Calculated properties

1. TiNbPd₄ in #47: r2SCAN shear modulus μ 58.2 GPa, tensile modulus 159 GPa, Poisson's coefficient ν 0.36, crystal density 10.2 g/cm^3, hydrostatic bulk modulus 188 GPa, universal elastic anisotropy index 3.2
2. Ca₂MnIr₄Ge₃ in #115: r2SCAN principal EFG component Vzz at the Ca site 0.66 ×10²¹ V/m², Ca quadrupolar asymmetry parameter ηQ 0.20, magnitude of CQ(Ca) 0.647 MHz, highest zero-field quadrupole resonance frequency of the Ca nuclei 0.138 MHz, principal EFG component Vzz at the Mn site 0.83 ×10²¹ V/m², Mn quadrupolar asymmetry parameter ηQ 0.00
3. Nb₆FeAl₂ in #189: r2SCAN real part of the dielectric constant at a wavelength of 633 nm 3.2, imaginary part of the dielectric constant at a wavelength of 633 nm 26
4. SrCa3Ag8 in R3m: r2SCAN enthalpy of formation -0.2 eV/atom
5. MgHfZnIn in Pmmm: r2SCAN average interband contribution to Im(ε) in the 800–2500 nm range 21
6. 2H-WSe₂: r²SCAN+rVV10 electron effective mass for density of states calculations 1.7 m_0, CB effective density of states at 300 K 5.4e+19 per cm³, energy of the next conduction band above the lowest one 0.62 eV, mh* 0.82 m_0, hole density-of-states effective mass 0.83 m_0, NV (300 K) 1.9e+19 per cm³; vs expt.: WSe2 (1H monolayer, P63/mmc): hole mass 0.42 m_e (monolayer, doped, scanning SET compressibility)
7. NaTl₃In₂Cl₆ in #12: r²SCAN+rVV10 shifted to the HSE06 gap n(0) 2.21, high-frequency dielectric constant 4.88, refractive index at 589 nm 2.42, birefringence in the long-wavelength limit 0.095, birefringence at a wavelength of 589 nm 0.245, energy at which direct absorption first reaches 1 per micrometre 2.37 eV
8. Eu₂(C₂O₄)(HPO₃)₂·4H₂O in #2: r2SCAN single-crystal elastic constant C44 16.3 GPa, single-crystal elastic constant C55 15.2 GPa, single-crystal elastic constant C66 24.4 GPa, single-crystal elastic constant C14 -1.8 GPa, single-crystal elastic constant C15 7.1 GPa, single-crystal elastic constant C16 -7.6 GPa
9. BiFe(BO₃)₂ in #148: r²SCAN+U single-crystal elastic constant C15 -19.9 GPa
10. K₃VCl₇ in #8: r²SCAN+U+rVV10 shifted to the HSE06 gap n(0) 1.85, high-frequency dielectric constant 3.44, refractive index at 589 nm 2.13, birefringence in the long-wavelength limit 0.091, birefringence at a wavelength of 589 nm 0.307, energy at which direct absorption first reaches 1 per micrometre 2.23 eV
11. K₂BaCeS₄ in #74: r²SCAN+rVV10 calculated direct gap Eg^dir 1.08 eV
12. ScPt₈ in #139: r2SCAN principal EFG component Vzz at the Sc site -0.33 ×10²¹ V/m², Sc quadrupolar asymmetry parameter ηQ 0.00, magnitude of CQ(Sc) 1.74 MHz, highest zero-field quadrupole resonance frequency of the Sc nuclei 0.372 MHz